## NaMgSb [P4/nmm, No. 129], +1% [110] uniaxial strain
DFT (PBEsol) results
mean electron mass: 0.39 m_e

## TiCoSi [Pnma, No. 62], at 8 gigapascals
MN15-L results
calculated band gap: 0.0 eV

## UNiGa5 [P4/mmm, No. 123]
HSEsol results
remark: not the ground state
calculated band gap: 0.0 eV
lab value: band gap 0 eV (a metal, no gap)

## W18O49 [P2/m], +1.5% biaxial strain in the (001) plane, other dimensions held
BLYP results
density of states within about 0.4 eV of the Fermi level: 0.191 states/eV per atom